* Hf3Ni2Si3 (Cmcm, no. 63), +1.6% biaxial strain parallel to (010): DFT-r2SCAN atomic volume 15 Å³ per atom [experiment: unstrained Hf3Ni2Si3 (Cmcm): volume = 15.35 Å³/atom (diffraction)]
* RuWO5 (I4mm, no. 107): DFT-PBEsol atomic volume 17 Å³ per atom
* Sr2PbHfO6 (Pmm2, no. 25): MS2 computed bandgap 0.8 eV
* ordered Ge0.5Si0.5C (P-4m2, no. 115): DFT (LDA) atomic volume 11 Å³ per atom
* Au3Cu3Sn2 (Pmm2, no. 25): vdW-DF-C09 density of electronic states g(E) within roughly 0.2 eV on either side of the Fermi level 0.274 states/eV per atom
* violarite (FeNi2S4) (Fd-3m, no. 227), -1.5% biaxial strain parallel to (111): DFT-PBEsol density of electronic states g(E) within roughly 0.4 eV on either side of the Fermi level 0.529 states/eV per atom, elastic strain energy 4.154 meV per atom, mean in-plane normal stress in the tension-positive convention -2.979 GPa
* cinnabar-phase mercury(II) selenide: DFT-PBE density of electronic states g(E) within roughly 0.2 eV on either side of the Fermi level 0.393 states/eV per atom
* ordered CdS0.5Se0.5 (P4/nmm, no. 129): DFT-PBEsol (remark: doubtful) density of electronic states g(E) within roughly 0.2 eV on either side of the Fermi level 0.114 states/eV per atom
* β-NaFeO2-type magnesium silicon nitride, sheared by +3.6% between the [001] and [010] axes: DFT-PBEsol electron effective mass m* 0.35 m₀
* HgSiBi2 (P3m1, no. 156): DFT-PBE (remark: doubtful: it includes the strain energy of another functional's geometry) ΔE_f 0.4 eV per atom
* ordered CsPbCl1.5I0.5Br (Pmm2, no. 25), -1% biaxial strain parallel to (001): DFT-PBE hole conductivity effective mass (directional harmonic mean) 0.193 m₀
* Ni3AgCuIn (P3m1, no. 156): DFT-PBEsol a-axis lattice constant 4.182 angstrom, cell parameter along the c axis 5.160 angstrom, ρ 9.825 g/cm3, nearest-neighbor distance averaged over all atoms 2.516 angstrom